DFT results

Crystal  Symmetry  System  Theory  Remark  Result  lab value
TiO2-II  -  -1.2% (010) biaxial strain  PET-OMat-S (machine-learned potential)  -  ΔE vs. the undeformed cell 3.425 meV atom⁻¹; direction-averaged in-plane stress σ_ip (positive for tension) -4.373 GPa  -
tetragonal PbTiO3  P4mm  +4.5% uniaxial strain along [110], other dimensions held  GGA-PBEsol  -  lowest zone-centre optic mode frequency (negative when imaginary) 70.54 cm^-1; mean clamped-ion dielectric constant 7.035; directionally averaged long-wavelength refractive index 2.652  unstrained PbTiO3 (P4mm): electronic permittivity = 6.25; unstrained PbTiO3 (tetragonal, P4mm): refractive index = 2.75 (at 589 nm)
Sr3ZrHfTiO9  Amm2  at 20 GPa  GGA-PBEsol  -  reciprocal of the direction-averaged inverse hole effective mass 1.243 mₑ  -
Bi4AsTe4Cl  C2/m  -1% (100) biaxial strain  PET-MAD-S 1.6+D3(BJ) (machine-learned potential)  -  ΔE vs. the undeformed cell 1.240 meV atom⁻¹; direction-averaged in-plane stress σ_ip (positive for tension) -0.618 GPa  -
GeSi2O6  C2  -  GGA-PBE  -  average volume per atom 13.7 A^3/atom  -
HfTa2Nb2N5  I4mm  -0.75% (001) biaxial strain  GGA-PBEsol  -  direction-averaged in-plane stress σ_ip (positive for tension) -6.543 GPa  -
CuMnSeTe  Cm  -  GGA-PBE  -  mean density of states in a window of roughly ±0.4 eV centred on E_F 0.330 states/eV per atom; highest spin moment of any atom 4.089 μB  -
Cu4SnIn  F-43m  at 8 GPa  r²SCAN  doubtful  mean density of states in a window of roughly ±0.2 eV centred on E_F 0.231 states/eV per atom  -
GeSi3C3Sn  P3m1  -  PET-OMat-S (machine-learned potential)  -  bulk modulus B_0 129 GPa  -
CoAu2Ag  C2/m  +0.8% uniaxial strain along [100]  EAM (force field)  -  ΔE vs. the undeformed cell 0.392 meV atom⁻¹; uniaxial stress (tension positive) 1.009 GPa  -
Ga3Al2InN3P3  P31m  +1.5% biaxial strain in the (11-20) plane  PET-MAD-S 1.6 (machine-learned potential)  -  ΔE vs. the undeformed cell 5.368 meV atom⁻¹; direction-averaged in-plane stress σ_ip (positive for tension) 3.511 GPa  -
TiTa  R-3m  -  r2SCAN+rVV10  -  mean density of states in a window of roughly ±0.2 eV centred on E_F 1.348 states/eV per atom; ⟨v_F⟩ 4.405 10⁵ m/s  -
ErSbO4  I-4m2  -  PET-OMat-S (machine-learned potential)  without LO-TO splitting  ω_max(Γ) 665 cm^-1  -
PbZnTe2  P-4m2  -  GGA-PBE  doubtful: the cell is unstable against strain in DFT  elastic constant C11 42.22 GPa; elastic constant C12 19.09 GPa; elastic constant C13 29.77 GPa; elastic constant C33 55.58 GPa; elastic constant C44 -16.14 GPa  -
4H-SiC  -  P63mc starting geometry (form 2)  r²SCAN  -  average volume per atom 10.3 A^3/atom  SiC (R3m): volume = 10.35 Å³/atom (diffraction)
Fe2PtNi5  Pmmm  -1% (001) biaxial strain  GGA-PBE  -  longest Ni bond length in the first coordination shell 2.611 Å; strain component in the direction normal to (001) 1.124 %  -
GeSi4  R3m  +2% uniaxial strain along [0001]  GGA-PBEsol  -  average electron effective mass 0.27 mₑ  -
cubic perovskite KSnI3  -  -  GGA-PBEsol  -  ΔE_f -1.02 eV atom⁻¹  -
NbZr2O6  I4/mmm  -  LAK  -  calculated bandgap 0.00 eV  -
RuNiGe4  R-3m  (10-10) in-plane biaxial strain of +2%, no out-of-plane cell relaxation  r²SCAN  -  average distance from each atom to its closest neighbor 2.505 Å; shortest bond length from Ni to its first coordination sphere 2.496 Å; longest Ni bond length in the first coordination shell 2.524 Å  -
CrMnNi2As2  P-62m  -  GGA-PBEsol  -  mean density of states in a window of roughly ±0.4 eV centred on E_F 0.651 states/eV per atom; spin polarization P close to the Fermi level -8.89 %; highest spin moment of any atom 2.920 μB  -
Tl4V2O7  P-3m1  -  HSE  -  calculated bandgap 3.44 eV  -
Pb3Ti2O7  I4/mmm  -  r²SCAN  -  average electron effective mass 0.72 mₑ  -
ScIn2GaO6  R3  -  GGA-PBE  -  elastic constant C33 226.1 GPa; elastic constant C44 63.99 GPa; Hill-averaged Poisson ratio 0.313; longitudinal wave velocity of the polycrystalline aggregate 6.471 km s⁻¹; aggregate shear-wave velocity V_S 3.374 km s⁻¹; Debye characteristic temperature from elastic data 490.7 K  -
Li6CuZn  P-6m2  -  GGA-PBEsol  -  calculated bandgap 0.00 eV  -
YHg  R-3m  -  LDA  -  ΔE_f -0.51 eV atom⁻¹  -
CsKSnCl6  F-43m  [001] axis strained uniaxially by -2.4%  MACE-MPA-0 (machine-learned potential)  -  average volume per atom 31.9 A^3/atom  -
rock-salt RbBr  Fm-3m  under 2 GPa pressure  GW (G0W0 from PBE)  -  calculated minimum direct energy gap 6.936 eV  RbBr (Fm-3m) at ambient pressure: band gap = 7.5 eV (at an uncertain temperature)
ordered Si0.5Sn0.5  P63mc  -  GGA-PBEsol  -  bulk modulus B_0 62 GPa  -
GeBi3SbTe7  P3m1  -  r2SCAN+rVV10  -  lattice parameter a 4.339 Å; c-axis length 24.39 Å; volumetric mass density 7.158 g/cm3; average distance from each atom to its closest neighbor 3.049 Å; shortest bond length from Te to its first coordination sphere 2.997 Å; longest Te bond length in the first coordination shell 3.264 Å  -
Pb2FeNbO6  Pmm2  -  GGA-PBE  -  average volume per atom 14.7 A^3/atom  -
BiSmCuO4  I4mm  [100] axis strained uniaxially by +0.8%  GGA-PBE  -  average volume per atom 14.0 A^3/atom  -